Calculated properties

Compound  Symmetry  System  Functional  Result  experiment
Ta₂C  P-31m  -  DFT-LDA  formation energy per atom -0.60 eV atom⁻¹  Ta2C (hexagonal): formation enthalpy -202.9 kJ/mol (298 K)
beta-ZrNCl  -  freestanding sheet, 1 layer  r²SCAN+D3(BJ)  calculated E_gap 2.21 eV  bulk ZrNCl (R-3m): band gap 3.0 eV